| crystal | symmetry | case | theory | remark | result | measured |
|---|---|---|---|---|---|---|
| strontium hexaboride (SrB$_6$) | Pm-3m | uniaxial strain ∥ [110]: -2.25% | PET-OMat-S (machine-learned potential) | - | energy relative to the unstrained structure 3.810 meV per atom; uniaxial tensile stress (negative in compression) -5.132 GPa | - |
| CGaHfMn | P-6m2 | ferromagnetic | PBEsol | - | heat of formation -0.43 eV per atom | - |
| ordered Hf$_{0.5}$Ti$_{0.5}$Cl$_3$ | Fm-3m | - | r2SCAN | - | cell volume per atom 30.0 Å³ per atom | - |
| MgCu2TiSe4 | I-4 | - | HSE06 | - | computed minimum direct energy gap 2.284 eV | - |
| RuPtNi4Si6 | Pmm2 | - | HSE06 | - | cell volume per atom 12.1 Å³ per atom | - |
| BiCuO$_8$W$_2$ | P1 | - | PBEsol | doubtful | electron effective mass m* 1.28 m_e | - |
| FMgPSr | P4/nmm | - | SCAN+rVV10 | - | electron effective mass m* 0.45 m_e | - |
| elpasolite Cs$_2$F$_6$GaK | - | uniaxial [001] strain of +3%, laterally clamped | LAK | - | computed energy gap 6.88 eV | - |
| As$_2$OYb$_4$ | I4/mmm | - | r2SCAN | - | heat of formation -2.21 eV per atom | - |
| BiO$_6$Y$_3$ | R-3 | - | r2SCAN | - | cell volume per atom 15.6 Å³ per atom | - |
| Al$_2$O$_7$Si$_2$ | Fd-3m | lattice fixed to that of Sc$_2$Si$_2$O$_7$ | rSCAN | - | electron effective mass m* 0.35 m_e | - |
| ordered GaSe$_{0.75}$S$_{0.25}$ | P6$_3$mc | - | r²SCAN+D3(BJ) | - | lattice constant a 3.711 Å; lattice parameter c 31.84 Å; crystallographic density D$_x$ 4.790 g cm⁻³; average nearest-neighbor distance 2.419 Å; shortest Se nearest-neighbour distance 2.443 Å; maximum first-shell Se–neighbour separation r$_{max}$ 2.445 Å | - |
| Cl$_6$FeIn$_2$Pb | R-3 | uniaxial strain ∥ [11-20]: -1.6% | AM05 | - | net spin moment 0.40 μB per atom | - |
| SeTeZr | P3m1 | biaxially strained by -2.4% in the (0001) plane | r²SCAN+rVV10 | - | lattice constant a 3.785 Å; lattice parameter c 19.79 Å; crystallographic density D$_x$ 6.040 g cm⁻³; average nearest-neighbor distance 2.772 Å; shortest Te nearest-neighbour distance 2.876 Å; maximum first-shell Te–neighbour separation r$_{max}$ 2.898 Å | - |
| sodium trichloride (NaCl$_3$) | R-3m | uniaxial strain ∥ [1-100]: -1% | PBEsol | - | energy relative to the unstrained structure -0.029 meV per atom; uniaxial tensile stress (negative in compression) -0.029 GPa | - |
| ilmenite nickel titanate | - | - | LDA+U | not the ground state | net spin moment 0.40 μB per atom | saturation moment per atom 0.446 μB (in a saturating field, 1.5 K, pulsed-field magnetisation) |